DFT results

SevenNet-0 (machine-learned potential) gives MnSO4 in Cmcm a mean atomic volume of 12.7 Å³ per atom. In experiments on it, the volume is 12.09 Å³/atom (diffraction).

DFT (PBE) predicts that TiNb2MoN4 in P3m1 (under biaxial strain of -0.5% in the (11-20) plane) has a mean atomic volume of 10.4 Å³ per atom.

rev-vdW-DF2 gives SbBN2 in P-62m a mean atomic volume of 12.2 Å³ per atom.

DFT (PBE) gives calcium titanate (CaTiO3) in R3m a mean atomic volume of 12.0 Å³ per atom. In the lab, CaTiO3 (Pnma) shows a volume of 11.18 Å³/atom (diffraction).

DFT (PBE) gives aluminum tantalate (AlTaO4) in P-4m2 a mean atomic volume of 10.1 Å³ per atom. In experiments on AlTaO4 (C2/m), the volume is 11.73 Å³/atom (diffraction).

DFT (PBEsol) gives HgInO2 in P63/mmc a mean atomic volume of 15.8 Å³ per atom.

DFT (PBE) gives Sn3Sb4 in P63/m a mean atomic volume of 40.0 Å³ per atom.

SevenNet-0 (machine-learned potential) predicts that ordered Si0.5Ge0.25Sn0.25 in Cm (under biaxial strain of +0.5% in the (001) plane) has a mean atomic volume of 24.8 Å³ per atom.

rigid-ion Morse (force field) gives SnSi2O6 in C222 (+3% uniaxial strain along [010]) a mean atomic volume of 16.9 Å³ per atom.

PET-OMat-S (machine-learned potential) predicts that rock-salt ZrN in Fm-3m (+2% uniaxial strain along [111]) has a mean atomic volume of 12.2 Å³ per atom. In experiments on unstrained ZrN (Fm-3m), the volume is 11.99 Å³/atom (diffraction).

SevenNet-0+D3(BJ) (machine-learned potential) predicts that antiperovskite Ca3SnO has a mean atomic volume of 21.8 Å³ per atom. Experiment gives it a volume of 22.59 Å³/atom (diffraction).

PET-OMAD-S (machine-learned potential) gives Sc2CuZnSi4 in P-4m2 a mean atomic volume of 15.2 Å³ per atom.

r2SCAN+D3(BJ) gives TlInNP in R3m (3 GPa) a mean atomic volume of 20.2 Å³ per atom.

MACE-MPA-0 (machine-learned potential) gives HfMo3N4 in C2/m (+3.6% uniaxial strain parallel to [100]) a mean atomic volume of 10.8 Å³ per atom.

DFT (PBEsol) gives Ru3Co3Ni in R3m (-1.5% uniaxial strain parallel to [0001]) a mean atomic volume of 11.7 Å³ per atom.

DFT (PBE) predicts that rock-salt barium selenide has a mean atomic volume of 37.2 Å³ per atom. Experiment gives it a volume of 35.94 Å³/atom (diffraction).